First-principles data

Compound, Symmetry, System, observed, Functional, Remark, Result
MgZrHg, P4/nmm, -, -, DFT-r2SCAN, -, density of states N(E) averaged over approximately EF ± 0.2 eV 0.558 states/eV per atom
monoclinic VZnCd₂Sn₃, "C2/m, No. 12", -, -, DFT-PBEsol, not the ground state, density of states N(E) averaged over approximately EF ± 0.2 eV 0.631 states/eV per atom; spin polarization near the Fermi level 20.33 %; maximum site-projected spin moment 1.516 μB
rhombohedral Nb₂VN₃, "R32, No. 155", -, -, DFT-PBEsol, -, density of states N(E) averaged over approximately EF ± 0.2 eV 0.148 states/eV per atom
tetragonal Ti₂MnPd₂CoAl₂, "P4̄m2, No. 115", -, -, PBEsol+SOC, -, density of states N(E) averaged over approximately EF ± 0.2 eV 0.618 states/eV per atom; largest absolute orbital contribution to an atom's magnetic moment 0.007 μB
ScAg3, P4/nmm, -, -, DFT-r2SCAN, -, density of states N(E) averaged over approximately EF ± 0.2 eV 0.787 states/eV per atom
L11 PtCu, "R3̄m, No. 166", -, -, DFT (LDA), -, density of states N(E) averaged over approximately EF ± 0.2 eV 0.410 states/eV per atom; mean Fermi speed 7.580 10⁵ m/s
A15 Nb3Sn, Pm-3n, -, -, r2SCAN-L, "doubtful: the cells may differ in a second way, such as a distortion that only some of them made, so their differences needn't come from the stated change", density of states N(E) averaged over approximately EF ± 0.2 eV 1.460 states/eV per atom
tetragonal LaPdPtGe₂, "I4̄m2, No. 119", -, -, DFT-HSE06, -, density of states N(E) averaged over approximately EF ± 0.2 eV 0.431 states/eV per atom; Voigt–Reuss–Hill shear modulus 46.80 GPa; VRH-averaged elastic modulus E 124.3 GPa; elastic tensor component C11 192.0 GPa; elastic tensor component C12 64.11 GPa; elastic tensor component C13 95.04 GPa
KBiSe2, P4/mbm, -, -, AM05, -, density of states N(E) averaged over approximately EF ± 0.2 eV 0.535 states/eV per atom
tetragonal TiRh, "P4/mmm, No. 123", -1% (001) biaxial strain, -, DFT-HSE06, -, density of states N(E) averaged over approximately EF ± 0.2 eV 0.720 states/eV per atom; mean Fermi speed 5.840 10⁵ m/s
tetragonal HfTiMoPd, "P4mm, No. 99", +1.2% (001) biaxial strain, -, DFT-r2SCAN, -, density of states N(E) averaged over approximately EF ± 0.2 eV 0.653 states/eV per atom; mean Fermi speed 3.930 10⁵ m/s; ΔE vs. the undeformed cell 4.644 meV atom⁻¹; mean in-plane stress σ∥ (positive = tensile) 3.762 GPa
Ca2MgNi4Al3, P-4m2, -, -, DFT-HSE06, -, density of states N(E) averaged over approximately EF ± 0.2 eV 0.338 states/eV per atom
trigonal RuAl₅, "P3̄m1, No. 164", -, -, DFT (LDA), -, density of states N(E) averaged over approximately EF ± 0.2 eV 0.458 states/eV per atom
Ag9Cu, P4/m, "+3% biaxial strain in the (100) plane, other dimensions held", -, DFT-PBEsol, -, density of states N(E) averaged over approximately EF ± 0.2 eV 0.274 states/eV per atom; ΔE vs. the undeformed cell 20.53 meV atom⁻¹; mean in-plane stress σ∥ (positive = tensile) 6.412 GPa
tetragonal Sc₃Ru₂Ga, "P4/mmm, No. 123", +2% (001) biaxial strain, -, DFT (LDA), -, density of states N(E) averaged over approximately EF ± 0.2 eV 0.510 states/eV per atom
cubic Co, "Fm3̄m, No. 225", uniaxial strain ∥ [001]: -1%, "Co (cubic close-packed (fcc), nanocrystalline, Fm-3m): ordered moment = 1.8 μB (film, 21.6 nm, for Co, 300 K, SQUID magnetometry)", MGGAC, -, density of states N(E) averaged over approximately EF ± 0.2 eV 0.590 states/eV per atom; mean Fermi speed 5.457 10⁵ m/s; spin polarization near the Fermi level -57.96 %; maximum site-projected spin moment 1.886 μB
CO2, Fm-3m, at 4 GPa, -, BEEF-vdW, -, density of states N(E) averaged over approximately EF ± 0.2 eV 0.768 states/eV per atom; mean Fermi speed 3.638 10⁵ m/s; relative enthalpy ΔH vs. the P42/mnm polymorph 3564 meV atom⁻¹
tetragonal WNi₅Al₄, "P4/mmm, No. 123", -, -, DFT (LDA), -, density of states N(E) averaged over approximately EF ± 0.2 eV 0.583 states/eV per atom
orthorhombic VPd₂, "Immm, No. 71", +2% (010) biaxial strain, -, r2SCAN+SOC, -, density of states N(E) averaged over approximately EF ± 0.2 eV 0.831 states/eV per atom; mean Fermi speed 3.844 10⁵ m/s
Au4Ag2Cd3, C2/m, -1.6% biaxial strain in the (010) plane, -, DFT-r2SCAN, -, density of states N(E) averaged over approximately EF ± 0.2 eV 0.289 states/eV per atom; ΔE vs. the undeformed cell 4.234 meV atom⁻¹; mean in-plane stress σ∥ (positive = tensile) -2.265 GPa
Pd2TeSe6, P-31m, -, -, WC, doubtful, density of states N(E) averaged over approximately EF ± 0.2 eV 0.424 states/eV per atom
tetragonal Pt₂Li₃, "I4/mmm, No. 139", -, -, DFT (LDA), -, density of states N(E) averaged over approximately EF ± 0.2 eV 0.399 states/eV per atom
Hf6CuGa2, P-62m, -, -, mBEEF, -, density of states N(E) averaged over approximately EF ± 0.2 eV 0.928 states/eV per atom
tetragonal AgSn₂Sb, "P4/mmm, No. 123", -, -, DFT (LDA), -, density of states N(E) averaged over approximately EF ± 0.2 eV 0.465 states/eV per atom; mean Fermi speed 10.71 10⁵ m/s